PBEsol+D3(BJ) run on Ca1 Sb1 Sn2 (P4/mmm) (remark: doubtful: it includes the strain energy of another functional's geometry) finished: E_f = -0.53 eV/atom
PBEsol run on Au1 Ga1 Sc1 Ti1 (P4mm) finished: E_f = -0.57 eV/atom
r2SCAN run on Ge1 La3 Te2 (P-3m1) finished: density of states within about 0.2 eV of the Fermi energy = 0.400 states/eV per atom, direction-averaged Drude plasma frequency = 3.309 eV, intraband plasma energy for polarisation parallel to the basal plane = 3.291 eV, bare c-axis plasma frequency ω_p,c = 3.344 eV, bulk resistivity × MFP, directional mean = 27.14 10⁻¹⁶ Ω m², ρ_0λ within the basal plane = 27.58 10⁻¹⁶ Ω m²
r2SCAN+SOC run on Ag1 Pt2 S3 (P-3m1) finished: E_f = -0.42 eV/atom
SG4 run on In1 Mg1 Sc2 (P4/mmm) (remark: without LO-TO splitting) finished: maximum zone-center phonon frequency (no LO-TO splitting) = 268 cm-1
HSE06 run on wurtzite GaP (P63mc), at 2 GPa finished: theoretical smallest direct gap = 2.269 eV; vs lab value: GaP (P63mc): band gap 2.19 eV (nanostructure, film, 10 K, photoluminescence excitation)
MACE-MPA-0 (machine-learned potential) run on C1 N3 Nb2 Ta2 (Amm2) finished: polycrystalline shear modulus in the Voigt-Reuss-Hill approximation = 144.2 GPa, Hill-averaged Young's modulus = 380.7 GPa, ν_VRH = 0.320, isotropic aggregate V_P = 6.949 km s⁻¹, polycrystalline shear wave velocity = 3.577 km s⁻¹, Debye temperature Θ_D from the average sound velocity = 535.0 K
PBEsol run on Br5 In3 Na2 (C2/m) finished: E_f = -1.07 eV/atom
optPBE-vdW run on F6 N1 O2 Pt1 (Cmmm), under 1.5 GPa pressure finished: density of states within about 0.2 eV of the Fermi energy = 0.691 states/eV per atom, spin polarisation of the electronic states near the Fermi level = -71.71 %, maximum local spin moment = 0.450 μB
PET-OMat-S (machine-learned potential) run on Ga1 Sm2 Zn1 (P4/mmm) finished: volume per atom = 24.3 Å3/atom
HSE06 run on Pd2Si (Fm-3m) finished: density of states within about 0.2 eV of the Fermi energy = 0.259 states/eV per atom, average Fermi velocity = 10.53 10⁵ m/s
r2SCAN run on Sn1 Ti3 (Pm-3m) finished: a = 4.154 Å, volumetric mass density = 6.075 g/cm^3, avg. NN distance r_NN = 2.938 Å; vs lab value: Sn1 Ti3 (P63/mmc): density 6 g/cm³
r2SCAN run on Co1 Nb1 (P4/mmm) finished: volume per atom = 13.8 Å3/atom
r2SCAN run on Cd2 Hg2 Se5 Zn1 (R3m) finished: volume per atom = 27.9 Å3/atom
r2SCAN+rVV10 run on Ga2 Mg1 S3 Se1 (P1) finished: hole conductivity effective mass (directional harmonic mean) = 0.660 m_e
PET-OMAD-S (machine-learned potential) run on strontium tungstate (SrWO4) (P2/c) finished: bulk modulus = 85 GPa; vs lab value: SrWO4 (scheelite, I41/a): bulk modulus 63 GPa (powder, ADXRD in diamond-anvil cell)
PBEsol run on B1 La1 Rh2 Ru1 (P4/mmm) finished: density of states within about 0.2 eV of the Fermi energy = 0.730 states/eV per atom, polycrystalline shear modulus in the Voigt-Reuss-Hill approximation = 86.36 GPa, Hill-averaged Young's modulus = 224.9 GPa, elastic tensor component C11 = 347.0 GPa, elastic tensor component C12 = 106.7 GPa, elastic tensor component C13 = 111.1 GPa
PBEsol run on Au1 Cu1 (I41/amd) finished: ρ_0λ within the basal plane = 9.276 10⁻¹⁶ Ω m², ρλ product along [001] = 7.312 10⁻¹⁶ Ω m²
r2SCAN run on Al3 As8 Ga4 In1 (R3m) finished: volume per atom = 23.5 Å3/atom
HISS run on Hg1 Na2 Se4 Si1 (I-42m) finished: volume per atom = 27.9 Å3/atom
r2SCAN run on Na3NbSe4 (I-43m) finished: E_f = -1.16 eV/atom
LDA run on Al1 Ga1 In2 Se6 (P1), under 4 GPa pressure finished: theoretical bandgap = 0.90 eV
HSE06 run on C2 Na2 Pd1 (P-3m1) finished: theoretical smallest direct gap = 1.766 eV; vs lab value: smallest direct gap 2.09 eV (powder, diffuse reflectance)
BLYP run on Ga1 Mn1 Pt2 (P4/mmm) (remark: not the ground state) finished: density of states within about 0.2 eV of the Fermi energy = 0.326 states/eV per atom, average Fermi velocity = 4.049 10⁵ m/s, spin polarisation of the electronic states near the Fermi level = -72.44 %, maximum local spin moment = 3.660 μB
SOGGA run on As2 Ga5 N3 (R3m), (10-10) biaxial strain, ε = +2% (remark: without LO-TO splitting) finished: maximum zone-center phonon frequency (no LO-TO splitting) = 604 cm-1
PET-MAD-S 1.6+D3(BJ) (machine-learned potential) run on MgZnO2 (R3m), at 5 GPa finished: lattice thermal conductivity at 300 K, averaged over x, y and z = 47.43 W m-1 K-1, lattice thermal conductivity perpendicular to the c axis at 300 K = 53.70 W m-1 K-1, c-axis component of the lattice thermal conductivity tensor at 300 K = 34.89 W m-1 K-1, average lattice thermal conductivity of the isotopically pure crystal at 300 K = 52.24 W m-1 K-1
PBEsol run on Heusler ScPd2Sn (Fm-3m) finished: resistivity ρ at 300 K = 51.8 μΩ·cm; vs lab value: resistivity 86.38 μΩ cm (polycrystal, 300 K, ac van der Pauw four-probe)
PBEsol run on Al2Se5 (I4/m) (remark: doubtful) finished: hole conductivity effective mass (directional harmonic mean) = 0.692 m_e
PBEsol run on Hf1 Si2 W1 (Imm2) finished: E_f = -0.28 eV/atom
TPSS run on Nb2 Ta1 Ti1 (F-43m) finished: volume per atom = 17.7 Å3/atom
WC run on Cu1 Hf1 Ti1 (I4mm) finished: lowest optical phonon frequency at Γ (imaginary shown as negative) = 141.1 cm-1
HSE06 run on YCd2BiO6 (R3) finished: volume per atom = 13.8 Å3/atom